Computed values

yttrium orthoarsenate (P21/c) by DFT-PBEsol => average electron effective mass 0.47 m₀
C6N6O3 (P21), +2.25% biaxial strain in the (001) plane by HSE06+D3(BJ) (remark: doubtful: the cell may not be fully relaxed) => average electron effective mass 2.53 m₀
Al2TeS4 (C2/m) by GLLB-SC => average electron effective mass 0.49 m₀
Kr (Fm-3m) by PBEsol+D3(BJ)+SOC => average electron effective mass 0.52 m₀; vs expt.: Kr (solid, Fm-3m): electron mass = 0.5 m_e (from Wannier series of methyl iodide impurity, impurity absorption spectra)
Li6AsBi (P-6m2) by HSEsol => average electron effective mass 0.27 m₀
tin titanium oxide (Sn2TiO4) (P42/mbc), +3% uniaxial strain along [110], other dimensions held by DFT-PBEsol => average electron effective mass 1.14 m₀
polar orthorhombic zirconium(IV) oxide, +3% biaxial strain in the (010) plane, other dimensions held by revTPSS (remark: doubtful) => average electron effective mass 1.73 m₀
germanous oxide (Cmce) by rev-vdW-DF2 => average electron effective mass 0.39 m₀
Cu2ZnTiS2Se2 (Fmm2) by BEEF-vdW => average electron effective mass 1.20 m₀
elemental silicon (C2/m), +1.2% biaxial strain in the (010) plane by WC (remark: doubtful: the k-points may have missed a band edge, or a crossing of bands) => average electron effective mass 0.30 m₀; vs expt.: unstrained Si (Fd-3m): electron mass = 0.26 mₑ (a conductivity mass)
yttrium aluminum oxide (Y3AlO6) (R3) by DFT-PBEsol => average electron effective mass 0.53 m₀
C3H12InN (R3m) by rVV10 (remark: doubtful) => average electron effective mass 1.75 m₀